Calculated properties

## Ni2CuIn (space group P4/mmm), on the lattice of Pd2CuIn
DFT-PBEsol results
DOS within ~0.2 eV of EF: 0.435 states/eV per atom
mean Fermi speed: 3.759 10⁵ m/s
largest on-site spin moment: 0.000 μ_B

## Al2InSc2N5 (space group C2/m, No. 12), +2% (001) biaxial strain
DFT (LDA) results
computed lowest direct band-gap energy E_dir: 1.842 eV

## Sn2BaO3 (space group C2/c, No. 15)
DD-RSH-CAM results
computed lowest direct band-gap energy E_dir: 2.675 eV

## CaNaAsO4 (space group I-4, No. 82)
DFT-HSE06 results
computed lowest direct band-gap energy E_dir: 5.429 eV

## TaIn2KSe4 (space group I-42m, No. 121)
N12 results
mean clamped-ion dielectric constant: 7.221
n∞ (orientational average): 2.687

## ScNiCu (space group Cmcm)
N12 results
ΔHf: -0.33 eV atom⁻¹

## AlTi2Mo (space group Fm-3m, No. 225)
DFT-PBEsol results
lowest zone-center optical phonon frequency (negative if imaginary): 165.1 1/cm

## Li3Fr2I4Br (space group C2/m, No. 12)
DFT-r2SCAN results
volume: 38.6 A^3/atom

## delafossite AgAlO2 (space group R-3m)
WC results
remark: doubtful: it includes the strain energy of another functional's geometry
energy difference ΔE with respect to the P63/mmc phase: 0.01 meV per atom

## Sn2ZrSc3 (space group P-4m2, No. 115)
PET-OMAD-S (machine-learned potential) results
elastic modulus C44: 35.17 GPa
polycrystalline Poisson's ratio ν (Hill average): 0.272
longitudinal sound velocity vl (polycrystalline): 4.713 km/s
polycrystalline transverse sound velocity: 2.638 km/s
elastic-constant Debye temperature TD: 308.0 K

## Cu2Hf3 (space group I4/mmm, No. 139), pressurized to 4 GPa
HISS results
volume: 17.7 A^3/atom

## bismuth sulfobromide (space group P63mc, No. 186)
r²SCAN+D3(BJ) results
volume: 29.9 A^3/atom
expt.: BiSBr (Pnma): volume 26.00 Å³/atom (diffraction)

## BaFrF3 (space group R3c, No. 161)
PET-MAD-S 1.6 (machine-learned potential) results
ΔHf: -3.57 eV atom⁻¹

## Al3InP2Sb2 (space group C2, No. 5)
DFT-r2SCAN results
average distance from the Al site to its 4 nearest neighbors: 2.528 Å

## Zn3MgNa2K2P4 (space group Fmm2, No. 42), +1% [100] uniaxial strain
DFT-PBEsol results
remark: without LO-TO splitting
highest phonon wavenumber at q = 0 (without LO–TO splitting): 337 1/cm

## magnesium orthogermanate (space group Imma, No. 74)
SevenNet-l3i5 (machine-learned potential) results
lowest zone-center optical phonon frequency (negative if imaginary): 148.3 1/cm

## GdTeF (space group P4/nmm)
DFT-HSE06 results
ΔHf: -2.72 eV atom⁻¹

## NiIrMo2 (space group Pmm2, No. 25)
OFR2 results
computed electronic band gap: 0.00 eV

## Pt4Al3Ga (space group Im-3m)
DFT-r2SCAN results
crystallographic density Dx: 13.33 g/cm3
mean nearest-neighbour distance: 2.661 Å
lattice parameter along the a axis: 6.144 Å
avg. distance from Al to its 8 NNs: 2.661 Å
avg. distance from Ga to its 8 NNs: 2.661 Å

## Ba2NiSi3 (space group Pmm2)
DFT-PBEsol results
ΔHf: -0.47 eV atom⁻¹

## SnHfS2Se2 (space group Cm, No. 8)
vdW-DF3-opt2 results
DOS within ~0.4 eV of EF: 0.252 states/eV per atom

## Ag2CoAl3 (space group P4/mmm), on the lattice of Ir2CoAl3
DFT-HSE06 results
computed electronic band gap: 0.00 eV

## SrBaICl3 (space group R3m, No. 160)
DFT-HSE06 results
polycrystalline transverse sound velocity: 1.609 km/s
elastic-constant Debye temperature TD: 162.5 K

## MoW2Ta (space group F-43m, No. 216)
DFT (LDA) results
DOS within ~0.2 eV of EF: 0.415 states/eV per atom
mean Fermi speed: 7.887 10⁵ m/s
Voigt–Reuss–Hill shear modulus: 132.2 GPa
VRH Young's modulus: 345.4 GPa
elastic modulus C11: 510.8 GPa
elastic modulus C12: 189.6 GPa

## AlBN2 (space group R3m, No. 160), pressurized to 6 GPa
DFT-r2SCAN results
relative volume change: -2.196 %

## bismuth sulfide (space group C2/m, No. 12)
rVV10 results
remark: doubtful: it relaxed to a cell whose proportions differ from the given one's by over 8%; without LO-TO splitting
highest phonon wavenumber at q = 0 (without LO–TO splitting): 252 1/cm

## Cu3SbS4 (space group P-43m, No. 215), +1.2% [111] uniaxial strain
PET-OMat-S (machine-learned potential) results
strain energy: 0.700 meV per atom
uniaxial stress (+ tensile, − compressive): 0.935 GPa

## CaIr2BP (space group I4mm)
DFT-HSE06 results
ΔHf: -0.81 eV atom⁻¹

## 1T-TiS2 (space group P-3m1), +2% uniaxial strain along [11-20], other dimensions held
DFT (LDA) results
DOS within ~0.2 eV of EF: 0.226 states/eV per atom
mean Fermi speed: 3.551 10⁵ m/s
strain energy: 3.140 meV per atom
uniaxial stress (+ tensile, − compressive): 2.979 GPa

## CuAgGa2S2Se2 (space group P1)
MACE-MPA-0 (machine-learned potential) results
volume: 22.4 A^3/atom

## AuK3I2 (space group I4/mmm, No. 139)
DFT-PBEsol results
electron effective mass: 0.63 m₀

## MoSrF6 (space group C2/m, No. 12)
HSE03 results
net spin moment: 0.25 μB per atom